Simulation summary

monoclinic Sc2InN3 in No. 12 by DFT (PBEsol) => theoretical band gap 0.77 eV
hexagonal Ta3Nb2VN6 in No. 174, uniaxial strain ε = -0.5% along [0001] by DFT (PBE) => theoretical band gap 0.00 eV
2H-PbI2, (0001)-plane biaxial strain: +3% by PBE0 => theoretical band gap 3.47 eV; vs observed: unstrained PbI2 (hexagonal, P-3m1): band gap = 2.32 eV (298 K)
monoclinic ordered Ga0.5Al0.5N in No. 8, (001)-plane biaxial strain: -1.2% by HSE06@PBE => theoretical band gap 4.11 eV
monoclinic ordered Hf0.5Zr0.5O2 in No. 4 by hybrid DFT (HSE06) => theoretical band gap 5.74 eV
orthorhombic ordered GeSe0.5S0.5 in No. 26, (001)-plane biaxial strain: +2.4% by WC => theoretical band gap 1.10 eV; vs observed: unstrained GeSe0.5S0.5 (alloy, Pnma): band gap = 1.38 eV (polarised absorption and photoreflectance)
tetragonal CsCuO in No. 139 by mBJ => theoretical band gap 1.82 eV
monoclinic BaNaSi4 in No. 10 by DFT (PBEsol) => theoretical band gap 0.00 eV
4H-SiC in P63mc, started as P63mc by DFT (PBEsol) => theoretical band gap 2.12 eV; vs observed: band gap = 3.26 eV (4H polytype)
tetragonal Pb2CuTeO6 in No. 87, (001)-plane biaxial strain: -1% by hybrid DFT (HSE06) => theoretical band gap 2.86 eV
In2SeS in R3m by GW (G₀W₀@PBE) => theoretical band gap 1.14 eV
LaAs in F-43m by hybrid DFT (HSE06) => theoretical band gap 2.03 eV
ScInN2 in C2/m, -1% biaxial strain in the (001) plane by DFT (PBEsol) => theoretical band gap 1.62 eV
tetragonal NaTaSO2 in No. 123, (110)-plane biaxial strain: -2% by DFT (r2SCAN) => theoretical band gap 1.67 eV
tetragonal BiSb in No. 123, P4/mmm starting geometry by DFT (r2SCAN) => theoretical band gap 0.00 eV
rhombohedral ordered In0.5Al0.5P0.5Sb0.5 in No. 160, (0001)-plane biaxial strain: +2% by DFT (PBEsol) => theoretical band gap 0.00 eV
NaLaMoO5 in P4/nmm by HSE06@PBE => theoretical band gap 4.81 eV
SnSe2, two-dimensional crystal by PBE0@PBE => theoretical band gap 2.08 eV
monoclinic HfSnGeSi3N8 in No. 6, at p = 6 GPa by HSE06@PBE => theoretical band gap 3.30 eV
rhombohedral ordered ZnSe0.5Te0.5 in No. 160 by PBE0@PBE => theoretical band gap 2.10 eV; vs observed: ZnSe0.5Te0.5 (alloy, F-43m): band gap = 2.3 eV
TiO2-II in Pbcn, +0.5% uniaxial strain along [001] by PBEsol0 => theoretical band gap 4.90 eV; vs observed: TiO2 (Pbcn): band gap = 3.18 eV (powder, nanostructure, valence-loss EELS and UV-VIS diffuse reflectance)
monoclinic ordered Ta0.5Nb0.5NiAl2 in No. 8, at p = 2.5 GPa by LAK => theoretical band gap 0.00 eV
tetragonal Cu2TlTe2 in No. 139, (001)-plane biaxial strain: +0.5% by DFT (PBE) => theoretical band gap 0.00 eV
In2GeSiO7 in Cm, +6.75% shear strain between [001] and [010] by HSE06@PBE => theoretical band gap 4.21 eV